Calculated properties

Compound; Symmetry; System; Method; Result; measured
LaZn3; P63/mmc; -; GGA-PBEsol; formation energy from the elements -0.26 eV/atom; -
γ-magnesium orthogermanate; -; +1% (001) biaxial strain; LDA; cell volume per atom 9.9 Å³/atom; unstrained Mg2GeO4 (Fd-3m): volume 10.01 Å³/atom (diffraction)
PbBi2O4; R-3m; -; rVV10; "hole effective mass mh* harmonically averaged over directions 1.342 m0; G_Hill 15.08 GPa; Young's modulus (Voigt–Reuss–Hill average) 42.09 GPa; elastic modulus C11 116.7 GPa; elastic modulus C12 98.41 GPa"; -
PtPd2Au; P4/mmm; -; r²SCAN; "density of states N(E) averaged over approximately EF ± 0.2 eV 1.124 states/eV per atom; average Fermi velocity 3.468 10⁵ m/s; unscreened plasma energy averaged over polarisation directions 6.668 eV; in-plane Drude plasma frequency 6.691 eV; Drude plasma frequency for light polarized along c 6.622 eV; (ρλ)_avg over directions 6.501 10⁻¹⁶ Ω m²"; -